formula  symmetry  system  functional  result  measured
intermetallic FeBe3  P63/mmc  -  DFT (r2SCAN)  density ρ 4.02 g/cm^3; cohesive energy E_c 4.11 eV/atom; density of states at the Fermi level 0.204 per eV per atom  -
CaP2O6  Pbca  no spin  DFT (r2SCAN)  mean atomic volume 14.8 Å3/atom  CaP2O6 (Cc): volume 13.07 Å³/atom (296 K, diffraction)
titanium aluminum antimonide Ti2AlSb3  P-4m2  -  DFT (r2SCAN)  mean atomic volume 20.4 Å3/atom  -
lithium zirconium sulfide Li2ZrS3  Immm  -  DFT (r2SCAN)  mean atomic volume 17.8 Å3/atom  -
strontium copper tin selenide SrCu2SnSe4  Ama2  -  r²SCAN+rVV10  formation enthalpy -0.83 eV/atom  -
indium hafnium chloride In2HfCl6  Fm-3m  -  r²SCAN+rVV10  mean atomic volume 26.9 Å3/atom  -
barium nickel oxide BaNiO2  Cmcm  -  hybrid DFT (HSE06)  calculated bandgap energy 3.71 eV  -
Cu3AsS4  Pmn21  -  hybrid DFT (HSE06)  calculated bandgap energy 1.34 eV  band gap 1.24 eV
Zr5C3S  P63mc  -  DFT (r2SCAN)  formation enthalpy -1.16 eV/atom  -
LiSr2GeN2  P21/m  -  r²SCAN+rVV10  formation enthalpy -0.76 eV/atom  -
KSbBr2Cl2  P2/c  -  r²SCAN+rVV10  mean atomic volume 31.6 Å3/atom  -
KBa4B3P6  Im-3m  -  DFT (r2SCAN)  net magnetic moment μ 0.00 μ_B/atom  -